Relaxed structures from a DFT study of Br on O's site in Nb2O5 (C2/c)

They can include metastable forms and reference structures, such as a clean host or a free molecule. Learned potentials proposed many of the starting structures, and made any amorphous part.

A periodic cell (BrNb20O49, charge +1), relaxed in r2SCAN with forces of up to 0.33 eV/Å left:
70
Lattice="6.3972 -7.3394 0.0298 -7.8231 -2.4465 5.3619 -4.9713 -7.3394 -5.4214" pbc="T T T"
Nb -1 -13.315 -4.061
Br -5.334 -7.419 -4.086
Nb -3.639 -10.945 -4.02
O -1.801 -14.987 -3.383
O -1.732 -10.147 -3.396
O 2.106 -12.012 -2.891
O -4.23 -9.575 -2.755
O -7.081 -9.988 -2.61
O -0.692 -12.506 -2.484
O -0.696 -7.617 -2.509
O -3.197 -11.886 -2.033
O 3.148 -9.456 -2.034
O -3.169 -6.978 -1.981
Nb -4.246 -13.393 -1.404
O -6.041 -12.683 -1.365
Nb 2.152 -10.992 -1.355
Nb -1.419 -10.884 -1.377
O 0.376 -10.234 -1.369
Nb -7.819 -8.511 -1.388
Nb 2.116 -6.093 -1.432
Nb -4.244 -8.441 -1.271
Nb -1.385 -6.112 -1.273
O 0.358 -5.319 -1.336
O -6.038 -7.777 -1.246
O -2.452 -14.317 -0.699
O -8.868 -11.902 -0.723
O -2.419 -9.395 -0.67
O 3.871 -6.979 -0.714
O -2.475 -4.583 -0.713
O -4.976 -14.967 -0.252
O -4.948 -10.069 -0.212
O 1.406 -7.612 -0.207
O -4.979 -5.18 -0.206
O 1.354 -2.615 -0.12
O -7.805 -9.53 0.123
O -1.49 -2.281 0.053
O -7.795 -14.44 0.178
O -1.382 -11.91 0.162
O -1.379 -7.061 0.27
O -10.286 -10.1 0.612
O -3.936 -12.619 0.657
O -3.915 -7.704 0.698
O 2.339 -5.204 0.676
O -3.97 -2.819 0.653
O -6.765 -11.817 1.289
Nb -4.98 -11.085 1.29
Nb -8.523 -11.045 1.309
O -0.347 -9.354 1.335
Nb 1.42 -8.594 1.327
Nb -11.077 -8.426 1.303
O -6.723 -6.898 1.344
Nb -8.443 -6.053 1.257
Nb -4.954 -6.134 1.346
Nb -2.18 -3.715 1.328
Nb -2.122 -8.623 1.398
O -0.39 -4.437 1.355
O -3.198 -10.154 1.987
O -9.444 -7.673 1.982
O -3.16 -5.261 2.024
O -5.743 -9.528 2.415
O 0.681 -7.063 2.504
O -5.675 -4.635 2.505
O -8.528 -5.138 2.81
O -2.127 -7.63 2.92
O -4.647 -6.996 3.377
O -4.653 -2.081 3.352
O -1.084 -10.254 3.906
Nb -2.894 -10.944 3.998
Nb -5.69 -3.588 4.01
Nb -2.847 -6.077 4.064

A periodic cell (BrNb20O49, charge +3), relaxed in r2SCAN with forces of up to 0.25 eV/Å left:
70
Lattice="6.3972 -7.3394 0.0298 -7.8231 -2.4465 5.3619 -4.9713 -7.3394 -5.4214" pbc="T T T"
Br -5.156 -7.58 -4.454
Nb -1.012 -13.362 -4.103
Nb -3.668 -10.973 -3.996
O -1.766 -15.055 -3.432
O -1.715 -10.134 -3.414
O 2.034 -12.12 -2.884
O -4.213 -9.538 -2.79
O -7.11 -10.046 -2.591
O -0.703 -12.539 -2.532
O -0.671 -7.596 -2.487
O 3.077 -9.545 -2.065
O -3.205 -11.876 -2.039
O -3.164 -6.979 -2.033
O -5.993 -7.744 -1.602
Nb -1.434 -10.866 -1.451
Nb -4.221 -13.421 -1.394
O -6.03 -12.707 -1.367
O 0.367 -10.231 -1.381
Nb -7.808 -8.509 -1.405
Nb 2.104 -6.131 -1.42
Nb 2.057 -11.14 -1.314
Nb -4.237 -8.427 -1.281
O 0.368 -5.32 -1.295
Nb -1.361 -6.114 -1.239
O -2.411 -14.299 -0.693
O -8.885 -11.885 -0.738
O -2.406 -9.402 -0.665
O 3.861 -7.015 -0.713
O -2.504 -4.62 -0.705
O -5 -10.04 -0.271
O -4.938 -14.953 -0.208
O 1.382 -7.653 -0.195
O -5.033 -5.231 -0.174
O 1.359 -2.639 -0.103
O -1.577 -2.297 0.049
O -1.326 -11.889 0.12
O -7.742 -9.496 0.119
O -7.766 -14.494 0.164
O -1.379 -7.09 0.29
O -10.222 -10.068 0.648
O -3.904 -12.582 0.667
O -3.955 -7.712 0.682
O 2.348 -5.235 0.702
O -4.01 -2.873 0.653
O -6.771 -11.835 1.234
Nb -5.02 -11.067 1.22
Nb -8.391 -5.942 1.229
Nb -8.507 -11.015 1.329
Nb 1.42 -8.631 1.339
O -6.736 -6.91 1.333
O -0.411 -4.447 1.34
Nb -2.218 -3.75 1.347
Nb -2.114 -8.648 1.386
Nb -10.948 -8.359 1.362
Nb -4.96 -6.192 1.413
O -0.366 -9.401 1.507
O -3.217 -10.154 1.972
O -9.385 -7.567 2.034
O -3.194 -5.293 2.053
O -5.74 -9.559 2.416
O 0.717 -7.075 2.512
O -5.707 -4.6 2.545
O -8.375 -4.99 2.808
O -2.158 -7.648 2.923
O -4.677 -7.008 3.396
O -4.644 -2.08 3.398
Nb -3.139 -11.101 3.913
Nb -2.805 -6.127 4.059
Nb -5.59 -3.649 4.082
O -1.228 -10.145 4.563

A periodic cell (BrNb20O49, charge +2, atomic moments summing to 0.8 μB), relaxed in r2SCAN with forces of up to 0.22 eV/Å left:
70
Lattice="6.3972 -7.3394 0.0298 -7.8231 -2.4465 5.3619 -4.9713 -7.3394 -5.4214" pbc="T T T"
Br -5.301 -7.516 -4.169
Nb -1.027 -13.325 -4.073
Nb -3.654 -10.96 -4.007
O -1.788 -15.016 -3.403
O -1.728 -10.153 -3.397
O 2.077 -12.063 -2.884
O -4.231 -9.559 -2.762
O -7.086 -10.014 -2.61
O -0.694 -12.531 -2.496
O -0.691 -7.622 -2.501
O 3.136 -9.494 -2.053
O -3.204 -11.884 -2.033
O -3.175 -6.99 -2.003
Nb -4.244 -13.406 -1.4
O -6.045 -12.7 -1.364
Nb -1.418 -10.886 -1.4
O 0.377 -10.241 -1.372
Nb -7.823 -8.522 -1.395
O -6.011 -7.765 -1.426
Nb 2.11 -6.11 -1.431
Nb 2.136 -11.03 -1.35
Nb -1.376 -6.124 -1.262
O 0.358 -5.327 -1.325
Nb -4.225 -8.453 -1.25
O -2.44 -14.32 -0.704
O -8.879 -11.905 -0.719
O -2.407 -9.406 -0.663
O 3.864 -7.005 -0.704
O -2.484 -4.607 -0.711
O -4.964 -14.974 -0.234
O -4.964 -10.064 -0.219
O 1.391 -7.633 -0.207
O -4.989 -5.196 -0.19
O 1.356 -2.627 -0.104
O -1.521 -2.304 0.045
O -1.359 -11.91 0.149
O -7.776 -9.519 0.124
O -7.783 -14.481 0.177
O -1.379 -7.082 0.276
O -10.266 -10.098 0.629
O -3.925 -12.618 0.657
O -3.929 -7.711 0.7
O 2.328 -5.22 0.685
O -3.98 -2.842 0.651
Nb -8.421 -6.026 1.238
O -6.768 -11.83 1.27
Nb -4.992 -11.094 1.278
Nb -8.522 -11.047 1.317
Nb 1.421 -8.61 1.325
Nb -11.025 -8.405 1.328
O -6.723 -6.917 1.325
Nb -2.198 -3.744 1.338
O -0.351 -9.382 1.416
Nb -2.116 -8.635 1.404
Nb -4.957 -6.154 1.362
O -0.4 -4.448 1.352
O -3.197 -10.162 1.987
O -9.419 -7.654 1.993
O -3.182 -5.277 2.047
O -5.74 -9.547 2.416
O 0.699 -7.074 2.509
O -5.705 -4.626 2.526
O -8.485 -5.114 2.803
O -2.142 -7.637 2.926
O -4.661 -7.005 3.39
O -4.64 -2.091 3.369
Nb -2.951 -10.992 3.977
Nb -5.66 -3.61 4.035
O -1.117 -10.232 4.098
Nb -2.842 -6.097 4.072

A periodic cell (BrNb20O49, charge +5), relaxed in r2SCAN with forces of up to 0.28 eV/Å left:
70
Lattice="6.3972 -7.3394 0.0298 -7.8231 -2.4465 5.3619 -4.9713 -7.3394 -5.4214" pbc="T T T"
Nb -1.11 -13.399 -3.979
Nb -3.703 -10.887 -4.002
Nb -3.077 -6.137 -3.698
O -1.757 -10.146 -3.378
O -1.745 -15.07 -3.328
O 2.045 -12.108 -2.895
O -4.313 -9.391 -2.921
O -0.695 -12.526 -2.462
O -7.127 -10.112 -2.474
O -0.755 -7.584 -2.469
O -3.256 -11.847 -2.045
O 3.139 -9.526 -2.001
O -3.236 -6.972 -1.942
Nb -4.188 -13.369 -1.392
Nb -1.395 -10.827 -1.44
Nb -7.849 -8.58 -1.353
O -6.079 -7.763 -1.413
Nb 2.179 -6.118 -1.376
O -6.051 -12.767 -1.299
Nb 2.092 -11.127 -1.329
O 0.384 -10.202 -1.347
Nb -4.354 -8.531 -1.26
O 0.454 -5.324 -1.284
Nb -1.285 -6.065 -1.169
O -8.864 -11.867 -0.673
O -2.453 -9.405 -0.698
O -2.451 -4.562 -0.689
O -2.53 -14.36 -0.638
O 4.125 -6.974 -0.602
Br -6.638 -15.858 -0.354
O -5.003 -10.112 -0.245
O -5.001 -5.226 -0.2
O 1.399 -2.729 -0.189
O -5.038 -15.061 -0.096
O 1.563 -7.613 -0.139
O -1.381 -11.889 0.146
O -7.741 -14.439 0.17
O -7.84 -9.518 0.21
O -1.333 -7.096 0.291
O -1.412 -2.134 0.253
O -3.955 -12.652 0.694
O -10.389 -10.144 0.67
O -3.953 -7.727 0.67
O -3.967 -2.85 0.671
O 2.363 -5.207 0.766
Nb -8.408 -5.982 1.171
O -6.768 -11.825 1.349
Nb -4.994 -11.105 1.313
Nb -2.162 -8.666 1.349
O -6.758 -6.965 1.267
Nb -2.174 -3.634 1.333
Nb -8.502 -11.041 1.366
O -0.37 -9.387 1.375
Nb 1.385 -8.657 1.366
Nb -5.009 -6.219 1.355
O -0.413 -4.456 1.351
O -3.2 -10.197 2.017
O -9.376 -7.664 2.048
O -3.185 -5.247 2.013
O -5.689 -9.559 2.476
O -5.703 -4.663 2.494
O 0.712 -7.105 2.568
O -2.184 -7.555 2.795
O -8.449 -5.224 2.867
O -4.638 -6.997 3.386
O -4.676 -2.111 3.386
Nb -2.877 -5.898 3.866
Nb -2.963 -11.208 3.961
Nb -5.677 -3.676 4.019
O -1.114 -10.309 4.075

A periodic cell (BrNb20O49, charge +4, atomic moments summing to 0.9 μB), relaxed in r2SCAN with forces of up to 0.24 eV/Å left:
70
Lattice="6.3972 -7.3394 0.0298 -7.8231 -2.4465 5.3619 -4.9713 -7.3394 -5.4214" pbc="T T T"
Nb -1.075 -13.347 -4.071
Nb -3.698 -10.868 -4.006
Nb -3.113 -6.176 -3.682
O -1.735 -15.048 -3.382
O -1.754 -10.111 -3.393
O -4.315 -9.345 -2.955
O 1.968 -12.2 -2.83
O -0.742 -12.515 -2.498
O -7.147 -10.077 -2.496
O -0.733 -7.571 -2.479
O -3.249 -11.784 -2.049
O 3.114 -9.556 -2.032
O -3.207 -6.981 -1.91
Nb -4.187 -13.315 -1.395
O -6.048 -12.746 -1.354
Nb -1.396 -10.862 -1.423
O 0.387 -10.213 -1.364
Nb -7.848 -8.521 -1.37
O -6.057 -7.744 -1.408
Nb 2.149 -6.141 -1.392
Nb 2.079 -11.144 -1.319
Nb -4.346 -8.547 -1.264
O 0.427 -5.309 -1.264
Nb -1.296 -6.073 -1.163
O -2.479 -14.307 -0.671
O -8.851 -11.872 -0.707
O -2.448 -9.407 -0.698
O -2.457 -4.572 -0.679
O 3.963 -7.01 -0.645
Br -6.06 -16.046 -0.491
O -5.019 -10.116 -0.28
O 1.446 -7.624 -0.155
O -5.002 -5.236 -0.177
O 1.402 -2.736 -0.206
O -4.957 -14.679 0.121
O -7.84 -14.431 0.167
O -1.356 -11.883 0.156
O -7.833 -9.504 0.172
O -1.356 -7.09 0.313
O -1.463 -2.167 0.25
O -3.898 -12.567 0.672
O -10.336 -10.143 0.669
O -3.953 -7.753 0.665
O -3.981 -2.851 0.675
O 2.321 -5.224 0.776
Nb -8.402 -5.986 1.225
O -6.756 -11.844 1.319
Nb -4.992 -11.088 1.298
O -6.745 -6.952 1.312
Nb -8.483 -11.036 1.356
O -0.364 -9.379 1.409
Nb -2.154 -8.69 1.351
Nb 1.409 -8.639 1.365
Nb -4.968 -6.244 1.368
O -0.407 -4.432 1.379
Nb -2.213 -3.716 1.39
O -3.229 -10.185 2
O -9.417 -7.647 2.038
O -3.204 -5.281 2.042
O -5.738 -9.558 2.442
O -5.705 -4.649 2.453
O 0.713 -7.105 2.605
O -2.218 -7.615 2.836
O -8.498 -5.187 2.864
O -4.682 -7.011 3.39
O -4.692 -2.097 3.403
Nb -3.065 -11.158 4.03
O -1.142 -10.43 4.012
Nb -2.854 -6.065 4.017
Nb -5.585 -3.74 3.993

A periodic cell (BrNb20O49, charge +7), relaxed in r2SCAN with forces of up to 0.38 eV/Å left:
70
Lattice="6.3972 -7.3394 0.0298 -7.8231 -2.4465 5.3619 -4.9713 -7.3394 -5.4214" pbc="T T T"
Br -4.688 -8.644 -4.736
O -5.218 -6.642 -4.063
Nb -0.684 -13.424 -4.029
Nb -3.472 -11.279 -3.966
Nb -3.375 -6.063 -3.541
O -1.69 -14.975 -3.406
O -1.817 -10.07 -3.385
O -4.398 -9.405 -3.06
O 2.149 -11.746 -2.953
O -0.76 -12.398 -2.523
O -7.121 -10.047 -2.517
O -0.751 -7.51 -2.511
O 3.203 -9.37 -2.066
O -3.28 -11.702 -2.032
O -3.261 -6.902 -1.924
Nb -4.129 -13.293 -1.412
Nb -1.29 -10.802 -1.383
Nb -7.799 -8.492 -1.394
O -6.004 -7.757 -1.394
O 0.453 -10.103 -1.27
Nb -1.202 -5.906 -1.303
O 0.52 -5.213 -1.329
O -5.976 -12.842 -1.236
Nb 2.179 -10.979 -1.239
Nb -4.333 -8.639 -1.132
O -8.949 -11.851 -0.771
O -2.625 -14.383 -0.652
O -2.415 -9.323 -0.748
O 4.009 -6.949 -0.72
O -2.338 -4.413 -0.707
O -5.029 -10.18 -0.306
O 1.448 -7.568 -0.276
O -4.896 -5.155 -0.25
O 1.302 -2.597 -0.065
O -1.459 -11.885 0.115
O -7.887 -9.492 0.126
O -7.882 -14.356 0.15
O -1.329 -6.929 0.231
O -1.26 -1.951 0.289
O -10.472 -9.98 0.634
O -3.957 -7.718 0.608
O 2.48 -5.278 0.624
O -3.802 -2.703 0.62
O -3.997 -12.66 0.677
O -6.751 -6.89 1.209
O -6.9 -11.807 1.268
Nb -5.153 -11.202 1.306
Nb -8.651 -10.942 1.318
Nb 1.487 -8.484 1.289
Nb -1.985 -8.447 1.255
Nb -5.008 -6.174 1.32
Nb -8.476 -6.004 1.259
O -0.322 -4.38 1.325
O -0.283 -9.287 1.38
Nb -2.19 -3.733 1.388
O -3.093 -10.107 1.862
O -9.485 -7.61 2.028
O -3.142 -5.239 2.002
O -5.708 -4.56 2.344
O -5.641 -9.541 2.356
O 0.767 -6.966 2.49
O -2.126 -7.615 2.878
O -8.462 -5.151 2.87
O -4.641 -6.953 3.274
O -4.637 -2.007 3.282
Nb -2.952 -10.797 3.598
Nb -5.504 -3.579 3.843
Nb -5.578 -8.561 3.899
Nb -2.826 -6.092 4.025
O -7.458 -2.994 4.146

A periodic cell (BrNb20O49, charge +6, atomic moments summing to 0.9 μB), relaxed in r2SCAN with forces of up to 0.36 eV/Å left:
70
Lattice="6.3972 -7.3394 0.0298 -7.8231 -2.4465 5.3619 -4.9713 -7.3394 -5.4214" pbc="T T T"
Br -4.817 -8.609 -4.743
O -5.25 -6.693 -4.077
Nb -0.716 -13.39 -4.017
Nb -3.481 -11.2 -3.984
Nb -3.381 -6.101 -3.527
O -1.696 -14.961 -3.397
O -1.756 -10.089 -3.384
O 2.121 -11.781 -2.964
O -4.185 -9.546 -2.777
O -7.084 -10.008 -2.56
O -0.694 -12.409 -2.496
O -0.77 -7.503 -2.524
O -3.199 -11.791 -2.057
O 3.204 -9.384 -2.07
O -3.269 -6.908 -1.891
Nb -4.137 -13.295 -1.415
Nb -1.294 -10.799 -1.371
Nb -7.785 -8.477 -1.408
O -6.007 -7.75 -1.38
O -5.984 -12.798 -1.272
Nb 2.192 -10.957 -1.275
O 0.456 -10.113 -1.279
Nb -1.202 -5.92 -1.296
O 0.509 -5.206 -1.317
Nb -4.32 -8.664 -1.127
O -2.618 -14.389 -0.656
O -8.958 -11.85 -0.744
O -2.389 -9.33 -0.704
O 4.013 -6.93 -0.735
O -2.343 -4.423 -0.718
O 1.457 -7.547 -0.251
O -5.06 -10.176 -0.239
O -4.882 -5.149 -0.245
O 1.281 -2.575 -0.085
O -1.455 -11.9 0.119
O -7.906 -9.5 0.108
O -7.844 -14.352 0.162
O -1.311 -6.921 0.247
O -1.345 -1.947 0.17
O -10.535 -9.997 0.636
O -3.827 -2.714 0.617
O -4.012 -12.686 0.663
O -3.911 -7.696 0.675
O 2.485 -5.243 0.655
O -6.749 -6.901 1.226
Nb -8.473 -6.026 1.249
O -6.897 -11.814 1.295
Nb -5.137 -11.211 1.326
Nb -8.628 -10.951 1.302
O -0.287 -9.295 1.319
Nb 1.467 -8.495 1.296
Nb -2 -8.435 1.281
Nb -4.993 -6.177 1.301
O -0.328 -4.33 1.328
Nb -2.21 -3.726 1.37
O -3.138 -10.102 1.81
O -9.513 -7.631 2.012
O -3.135 -5.229 2.014
O -5.666 -9.544 2.394
O -5.682 -4.581 2.362
O 0.735 -7.017 2.519
O -8.5 -5.159 2.845
O -2.115 -7.607 2.904
O -4.63 -6.942 3.299
O -4.62 -2.034 3.273
Nb -2.908 -10.741 3.566
Nb -5.545 -3.569 3.846
O -1.059 -10.235 3.864
Nb -5.575 -8.544 3.911
Nb -2.832 -6.068 4.042

A periodic cell (BrNb20O49, charge +1), relaxed in r2SCAN with forces of up to 0.12 eV/Å left:
70
Lattice="6.3972 -7.3394 0.0298 -7.8231 -2.4465 5.3619 -4.9713 -7.3394 -5.4214" pbc="T T T"
Nb -3.563 -11.082 -4.068
Nb -3.51 -6.131 -4.094
Nb -0.711 -13.513 -4.043
O -5.298 -6.846 -4.025
O -1.746 -15.063 -3.415
O -1.745 -10.13 -3.406
O 2.22 -11.81 -2.98
O -4.246 -9.505 -2.932
O -7.174 -10.117 -2.595
O -0.769 -12.477 -2.55
O -0.687 -7.576 -2.51
O -3.198 -6.965 -2.065
O -3.233 -11.845 -2.032
O 3.227 -9.265 -2.027
Nb 2.198 -10.761 -1.487
O -6.062 -7.93 -1.466
Nb -4.197 -13.427 -1.391
Nb -1.436 -10.914 -1.374
O 0.353 -10.174 -1.421
Nb -7.846 -8.565 -1.396
Nb -4.224 -8.511 -1.421
Nb -1.438 -6.036 -1.367
O -5.98 -12.656 -1.334
O 0.365 -5.344 -1.294
Nb 2.078 -6.218 -1.232
O -2.489 -4.487 -0.761
O -2.419 -14.307 -0.713
O -8.816 -11.877 -0.719
O -2.437 -9.376 -0.718
O 3.97 -6.964 -0.642
Br -5.281 -5.477 -0.528
O -4.943 -14.966 -0.257
O -4.945 -10.058 -0.278
O 1.401 -7.718 -0.197
O 1.428 -2.744 -0.18
O -7.811 -9.524 0.147
O -7.773 -14.389 0.205
O -1.491 -11.899 0.181
O -1.471 -7.021 0.18
O -1.435 -2.169 0.18
O -10.317 -10.135 0.64
O -3.987 -2.857 0.616
O -3.951 -12.573 0.679
O -3.974 -7.78 0.738
O 2.437 -5.285 0.728
Nb -8.521 -11.043 1.341
Nb -4.926 -10.978 1.278
O -0.344 -9.357 1.347
Nb -8.56 -6.098 1.316
O -0.381 -4.444 1.335
Nb -2.193 -3.775 1.31
O -6.708 -11.718 1.355
Nb 1.436 -8.676 1.408
Nb -2.109 -8.575 1.357
O -6.78 -6.93 1.422
Nb -4.975 -6.45 1.725
O -3.123 -10.111 1.981
O -9.542 -7.671 1.954
O -3.203 -5.31 2.008
O -5.65 -9.421 2.468
O 0.713 -7.059 2.488
O -5.685 -4.669 2.511
O -2.128 -7.59 2.899
O -8.526 -5.136 2.859
O -4.669 -2.109 3.341
O -4.652 -7.016 3.551
Nb -5.658 -3.678 4.045
Nb -2.783 -10.927 4.078
O -1.011 -10.204 4.074
Nb -2.755 -6.054 4.111

A periodic cell (BrNb20O49, charge -1), relaxed in r2SCAN with forces of up to 0.18 eV/Å left:
70
Lattice="6.3972 -7.3394 0.0298 -7.8231 -2.4465 5.3619 -4.9713 -7.3394 -5.4214" pbc="T T T"
Nb -0.703 -13.498 -4.077
Nb -3.578 -11.083 -4.076
Nb -3.518 -6.133 -4.086
O -5.312 -6.869 -4.016
O -1.743 -15.052 -3.434
O -1.755 -10.126 -3.426
O 2.168 -11.832 -2.972
O -4.263 -9.504 -2.948
O -0.784 -12.476 -2.562
O -7.189 -10.114 -2.594
O -0.683 -7.576 -2.525
O -3.226 -6.978 -2.059
O -3.249 -11.841 -2.038
O 3.218 -9.314 -2.037
Nb 2.171 -10.794 -1.468
O -6.079 -7.935 -1.468
Nb -4.206 -13.422 -1.373
O -5.971 -12.65 -1.356
Nb -1.45 -10.922 -1.389
O 0.341 -10.171 -1.427
Nb -7.861 -8.574 -1.423
Nb -4.241 -8.528 -1.416
Nb -1.438 -6.031 -1.4
Nb 2.084 -6.123 -1.291
O 0.338 -5.305 -1.263
O -2.506 -4.498 -0.766
O -2.427 -14.315 -0.722
O -8.819 -11.866 -0.726
O -2.449 -9.375 -0.738
O 3.964 -6.965 -0.652
Br -5.31 -5.495 -0.495
O -4.959 -14.98 -0.259
O -4.953 -10.069 -0.297
O 1.401 -7.676 -0.225
O 1.417 -2.742 -0.187
O -7.831 -9.516 0.138
O -7.757 -14.385 0.197
O -1.508 -11.885 0.17
O -1.488 -7.028 0.157
O -1.45 -2.176 0.169
O -10.332 -10.148 0.628
O -4.001 -2.849 0.613
O -3.987 -12.582 0.668
O -3.982 -7.792 0.739
O 2.418 -5.282 0.733
O -6.734 -11.741 1.304
Nb -8.524 -11.047 1.321
Nb -4.944 -10.967 1.288
O -0.351 -9.339 1.322
Nb -2.109 -8.566 1.339
Nb -8.562 -6.1 1.3
O -0.398 -4.444 1.331
Nb -2.214 -3.786 1.3
Nb 1.436 -8.62 1.354
O -6.853 -6.947 1.443
Nb -5.004 -6.499 1.769
O -3.125 -10.115 1.972
O -9.6 -7.694 1.961
O -3.192 -5.304 2.006
O -5.643 -9.482 2.445
O 0.717 -7.053 2.492
O -5.691 -4.697 2.53
O -8.524 -5.119 2.846
O -2.109 -7.582 2.886
O -4.686 -2.11 3.331
O -4.577 -7.011 3.642
Nb -5.68 -3.659 4.035
Nb -2.816 -10.939 4.058
O -1.028 -10.209 4.065
Nb -2.77 -6.038 4.084

A periodic cell (BrNb20O49, atomic moments summing to 0.9 μB), relaxed in r2SCAN with forces of up to 0.32 eV/Å left:
70
Lattice="6.3972 -7.3394 0.0298 -7.8231 -2.4465 5.3619 -4.9713 -7.3394 -5.4214" pbc="T T T"
Nb -0.705 -13.512 -4.055
Nb -3.565 -11.082 -4.069
Nb -3.504 -6.13 -4.089
O -5.3 -6.851 -4.014
O -1.736 -15.06 -3.417
O -1.746 -10.127 -3.41
O 2.198 -11.817 -2.976
O -4.248 -9.502 -2.936
O -0.776 -12.476 -2.556
O -7.175 -10.115 -2.588
O -0.68 -7.577 -2.512
O -3.207 -6.972 -2.06
O -3.237 -11.841 -2.033
O 3.226 -9.288 -2.026
Nb 2.188 -10.78 -1.476
O -6.067 -7.937 -1.463
Nb -4.197 -13.422 -1.381
Nb -1.438 -10.918 -1.377
O 0.351 -10.168 -1.423
Nb -7.851 -8.57 -1.401
Nb -4.227 -8.517 -1.414
Nb -1.434 -6.033 -1.379
O -5.972 -12.653 -1.345
Nb 2.093 -6.159 -1.271
O 0.354 -5.326 -1.273
O -2.494 -4.492 -0.758
O -2.421 -14.31 -0.714
O -8.812 -11.871 -0.715
O -2.436 -9.374 -0.724
O 3.977 -6.962 -0.644
Br -5.299 -5.484 -0.528
O -4.947 -14.974 -0.258
O -4.943 -10.067 -0.285
O 1.42 -7.687 -0.203
O 1.43 -2.743 -0.18
O -7.816 -9.519 0.149
O -7.757 -14.383 0.213
O -1.5 -11.889 0.178
O -1.472 -7.023 0.171
O -1.44 -2.172 0.179
O -10.318 -10.141 0.639
O -3.99 -2.855 0.62
O -3.969 -12.581 0.677
O -3.963 -7.789 0.736
O 2.435 -5.281 0.734
O -6.715 -11.727 1.334
Nb -8.517 -11.046 1.336
Nb -4.925 -10.978 1.282
O -0.341 -9.347 1.336
Nb -8.549 -6.103 1.314
O -0.382 -4.442 1.336
Nb -2.201 -3.783 1.315
Nb -2.105 -8.569 1.353
Nb 1.441 -8.648 1.379
O -6.824 -6.942 1.445
Nb -4.986 -6.466 1.731
O -3.12 -10.114 1.979
O -9.571 -7.687 1.963
O -3.179 -5.305 2.023
O -5.641 -9.456 2.461
O 0.723 -7.055 2.493
O -5.682 -4.677 2.523
O -2.109 -7.588 2.898
O -8.52 -5.124 2.857
O -4.671 -2.107 3.337
O -4.596 -7.015 3.597
Nb -5.662 -3.669 4.041
Nb -2.791 -10.934 4.072
O -1.012 -10.206 4.076
Nb -2.757 -6.051 4.111

A periodic cell (BrNb20O49, charge +3), relaxed in r2SCAN with forces of up to 0.16 eV/Å left:
70
Lattice="6.3972 -7.3394 0.0298 -7.8231 -2.4465 5.3619 -4.9713 -7.3394 -5.4214" pbc="T T T"
Nb -0.733 -13.525 -4.077
Nb -3.632 -11.121 -4.099
O -5.322 -6.888 -4.087
Nb -3.566 -6.157 -4.074
O -1.762 -15.075 -3.414
O -1.699 -10.119 -3.446
O -4.217 -9.534 -2.953
O 2.172 -11.876 -2.897
O -0.751 -12.474 -2.591
O -7.154 -10.116 -2.579
O -0.741 -7.584 -2.498
O 3.226 -9.303 -2.073
O -3.197 -11.839 -2.049
O -3.278 -6.94 -2.028
Nb -1.446 -10.771 -1.618
Nb 2.225 -10.754 -1.458
O -6.049 -7.891 -1.51
Nb -4.176 -13.416 -1.381
O 0.346 -10.164 -1.431
Nb -7.841 -8.543 -1.439
Nb -4.252 -8.538 -1.433
O -5.948 -12.631 -1.294
Nb -1.451 -6.062 -1.339
O 0.332 -5.357 -1.278
Nb 2.046 -6.267 -1.215
O -2.374 -14.287 -0.709
O -8.811 -11.856 -0.701
O -2.446 -9.432 -0.673
O 3.943 -6.992 -0.654
O -2.651 -4.584 -0.704
Br -5.69 -5.393 -0.452
O -4.98 -10.025 -0.27
O -4.904 -14.894 -0.178
O 1.37 -7.754 -0.193
O 1.42 -2.757 -0.189
O -0.905 -12.045 0.032
O -1.479 -2.229 0.124
O -7.763 -14.392 0.21
O -7.779 -9.463 0.157
O -1.453 -7.052 0.192
O -3.742 -12.448 0.615
O -10.32 -10.12 0.649
O -4.033 -2.878 0.635
O -4.001 -7.665 0.66
O 2.416 -5.305 0.726
O -6.695 -11.715 1.347
Nb -4.917 -10.962 1.274
Nb -8.47 -10.944 1.278
Nb -8.563 -6.183 1.336
O -0.426 -4.483 1.3
Nb -2.228 -3.761 1.321
O -0.381 -9.356 1.402
Nb 1.4 -8.683 1.439
Nb -2.121 -8.553 1.373
O -6.76 -6.94 1.484
Nb -4.951 -6.467 1.839
O -3.15 -10.077 2.002
O -9.547 -7.659 2.007
O -3.232 -5.302 2.035
O -5.658 -9.429 2.462
O 0.71 -7.057 2.507
O -5.687 -4.656 2.502
O -8.498 -5.092 2.795
O -2.157 -7.555 2.904
O -4.661 -2.106 3.364
O -4.669 -7.035 3.615
Nb -2.768 -10.927 4.055
O -1.01 -10.196 4.103
Nb -2.723 -6.03 4.143
Nb -5.664 -3.689 4.055
